Simulation summary

1. Pb2Bi2O4Te in I41/amd: HSE calculated band gap E_g 1.38 eV
2. orthorhombic W2MnB2 in No. 71: r²SCAN mean atomic volume 10.5 Å^3/atom [measured: W2MnB2 (P4/mbm): volume 10.58 Å³/atom (diffraction)]
3. Ba4Mn2Nb2O11 in C2/m: r²SCAN+U mean atomic volume 14.7 Å^3/atom
4. orthorhombic Mn9Al in No. 26: r²SCAN density ρ 5.94 g/cc, E_compound − E_competing phases 52 meV per atom, atomisation energy per atom 3.28 eV/atom, total density of states (TDOS) at E_F 0.60 per eV per atom